Computed values

According to PBEsol, hexagonal Cd3Al2Ge3C2 (P-6m2) (at 3 gigapascals) has a volume of 18 A^3/atom. According to PET-OMat-S (machine-learned potential), orthorhombic FeTeO4 (Cmmm) (remark: not the ground state) has a volume of 12 A^3/atom. According to PBEsol, GaAlO3 (R3m) (-1% biaxial strain in the (0001) plane) has a volume of 10 A^3/atom. In experiments on InAs (F-43m), the volume is 27.79 Å³/atom (diffraction). At the PBE level, wurtzite indium arsenide shows a volume of 29 A^3/atom.